DFT results

r²SCAN predicts that a 2D slab of NbWSe4 (in-plane εxx = εyy = +0.5%) has a mean density of states in a window of roughly ±0.2 eV centred on EF of 0.499 states/eV per atom.

WC gives Heusler Rh2MnSn (remark: doubtful: it includes the strain energy of another functional's geometry) a formation energy from the elements of -0.4 eV/atom.

rev-vdW-DF2 gives rhombohedral GeVCSn [R3m] (remark: doubtful: the average over energy may be far from the value at the Fermi level itself, and can even change the other way) a mean density of states in a window of roughly ±0.2 eV centred on EF of 0.594 states/eV per atom.

As measured, unstrained ZnS (P63mc) has an electron mass of 0.28 m_e (experimental value quoted from Madelung's 1992 compilation). GGA-PBE gives wurtzite zinc monosulfide (under uniaxial strain of -3% in the [1-100] direction) a CBM effective mass of 0.17 m_e.

GGA-PBEsol predicts that monoclinic InGaAl2P4 [Pm] (under uniaxial strain of -0.75% in the [010] direction) has a calculated direct band gap of 1.437 eV.

GGA-PBEsol gives LiNbO2 [P63/mmc] (+3% biaxial strain in the (0001) plane) a strain perpendicular to the (0001) plane of -0.973 %.

GGA-PBEsol gives PtCuOSe [R3m] (-1.5% biaxial strain in the (10-10) plane) a calculated energy band gap of 0.0 eV.

PBE+U predicts that spinel zinc cobaltite has a formation energy from the elements of -1.5 eV/atom.

PET-OMAD-S (machine-learned potential) gives rhombohedral Zr6CN3 [R3] (under uniaxial strain of +1.5% in the [0001] direction) a volume of 14 Å3/atom.

GFN1-xTB (tight binding) gives orthorhombic Ga4P2AsSb [Pmm2] a volume of 24 Å3/atom.

MACE-MPA-0 (machine-learned potential) predicts that monoclinic ordered PbSe0.4Te0.6 [C2/m] (+1% equibiaxial strain in (001)) has a volume of 34 Å3/atom.

As measured, HfS2 (P-3m1) has a density of 6.03 g/cm³. DFT-LDA predicts that orthorhombic hafnium(IV) sulfide [Pca21] has a calculated density of 7.204 g/cm^3, a mean distance to the closest neighbouring atom of 2.485 angstrom, a cell length a of 6.272 angstrom, a length of lattice vector b of 5.923 angstrom, a unit-cell edge length c of 6.022 angstrom and a d_min(Hf–any atom) of 2.443 angstrom.